{"formula": "MoSe2 (molybdenum diselenide)", "case": "two-dimensional (2D) nanosheet, +0.5% in-plane uniaxial strain perpendicular to the shortest lattice vector", "xc": "GGA-PBEsol", "remark": "without LO-TO splitting", "ω_max(Γ) [1/cm]": 355}
{"formula": "LiCuO2", "sg": "C2/m", "case": "at 10 GPa", "xc": "optB88-vdW", "remark": "without LO-TO splitting", "ω_max(Γ) [1/cm]": 629}
{"formula": "CSi9", "sg": "I-4", "xc": "GGA-PBE", "remark": "without LO-TO splitting", "ω_max(Γ) [1/cm]": 670}
{"formula": "CeB6", "sg": "Pm-3m", "xc": "PET-OMat-S (machine-learned potential)", "remark": "without LO-TO splitting", "ω_max(Γ) [1/cm]": 1293, "measured": "highest zone-centre phonon = 1271 cm⁻¹ (single crystal, 300 K, Raman scattering)"}
{"formula": "Pb2MgSe2Te", "sg": "P-3m1", "case": "+1.6% strain applied along the [0001] axis", "xc": "GGA-PBEsol", "remark": "without LO-TO splitting", "ω_max(Γ) [1/cm]": 212}
{"formula": "PbTiO3", "sg": "Pm-3m", "case": "on the lattice of PbHfO3", "xc": "GGA-PBEsol", "remark": "without LO-TO splitting", "ω_max(Γ) [1/cm]": 389, "measured": "unstrained PbTiO3 (tetragonal, P4mm): highest zone-centre phonon = 794 cm⁻¹ (single crystal, A1(LO3) mode, Raman)"}
{"formula": "Al6N5P", "sg": "P3m1", "xc": "GGA-PBEsol", "remark": "without LO-TO splitting", "ω_max(Γ) [1/cm]": 789}
{"formula": "PbSi2CGe2", "sg": "P3m1", "xc": "GGA-PBE", "remark": "without LO-TO splitting", "ω_max(Γ) [1/cm]": 712}
{"formula": "α-LiAlO2", "sg": "R-3m", "case": "-0.5% biaxial strain in the (0001) plane", "xc": "WC", "remark": "without LO-TO splitting", "ω_max(Γ) [1/cm]": 730}
{"formula": "Sb3As", "sg": "R-3m", "case": "(0001) in-plane biaxial strain of +3%, no out-of-plane cell relaxation", "xc": "PET-OMAD-S (machine-learned potential)", "remark": "without LO-TO splitting", "ω_max(Γ) [1/cm]": 159}
{"formula": "Co2VSi6", "sg": "P-3m1", "xc": "PET-OMat-S (machine-learned potential)", "remark": "without LO-TO splitting", "ω_max(Γ) [1/cm]": 396}
{"formula": "ordered Mg0.5Cd0.5S0.5Se0.5", "sg": "P3m1", "case": "(10-10) in-plane biaxial strain of -1.2%", "xc": "GGA-PBE", "remark": "without LO-TO splitting", "ω_max(Γ) [1/cm]": 299}
{"formula": "B2 YZn", "sg": "Pm-3m", "xc": "PET-MAD-S 1.6 (machine-learned potential)", "remark": "without LO-TO splitting", "ω_max(Γ) [1/cm]": 142}
{"formula": "NbZrTi2O8", "sg": "I-4m2", "xc": "SevenNet-0 (machine-learned potential)", "remark": "without LO-TO splitting", "ω_max(Γ) [1/cm]": 806}
{"formula": "RuS2 (ruthenium disulphide)", "sg": "Pa-3", "case": "same cell size and shape as RuSe2", "xc": "r²SCAN", "remark": "without LO-TO splitting", "ω_max(Γ) [1/cm]": 326}
{"formula": "LaB6 (lanthanum hexaboride)", "sg": "Pm-3m", "case": "pressurized to 4 GPa", "xc": "r²SCAN", "remark": "without LO-TO splitting", "ω_max(Γ) [1/cm]": 1305, "measured": "LaB6 (Pm-3m) at ambient pressure: highest zone-centre phonon = 1258 cm⁻¹ (single crystal, A1g mode, highest of the Raman-active modes, Raman scattering)"}
{"formula": "B2PN", "case": "two-dimensional (2D) nanosheet", "xc": "AM05", "remark": "without LO-TO splitting", "ω_max(Γ) [1/cm]": 1273}
{"formula": "Pb3CdSeTe3", "sg": "Pmmm", "case": "-1.2% strain applied along the [010] axis", "xc": "PET-OMat-S (machine-learned potential)", "remark": "without LO-TO splitting", "ω_max(Γ) [1/cm]": 119}
{"formula": "ordered Sr0.5Ca0.5PbO3", "sg": "P4/mmm", "xc": "SevenNet-0 (machine-learned potential)", "remark": "without LO-TO splitting", "ω_max(Γ) [1/cm]": 641}
{"formula": "Pt2Al3", "sg": "P-3m1", "case": "(0001) in-plane biaxial strain of -0.8%", "xc": "MEAM (force field)", "remark": "without LO-TO splitting", "ω_max(Γ) [1/cm]": 449}
{"formula": "PbMg2I6", "sg": "R3m", "xc": "MACE-MPA-0+D3(BJ) (machine-learned potential)", "remark": "without LO-TO splitting", "ω_max(Γ) [1/cm]": 294}
{"formula": "cubic rubidium selenide", "case": "(110) in-plane biaxial strain of +2.4%, no out-of-plane cell relaxation", "xc": "r2SCAN+D3(BJ)-ATM", "remark": "without LO-TO splitting", "ω_max(Γ) [1/cm]": 98}
{"formula": "Cs2CdSnCl6", "sg": "P4/mmm", "xc": "GGA-PBEsol", "remark": "without LO-TO splitting", "ω_max(Γ) [1/cm]": 232}
{"formula": "TiMo3", "sg": "Cmmm", "xc": "SevenNet-l3i5 (machine-learned potential)", "remark": "without LO-TO splitting", "ω_max(Γ) [1/cm]": 230}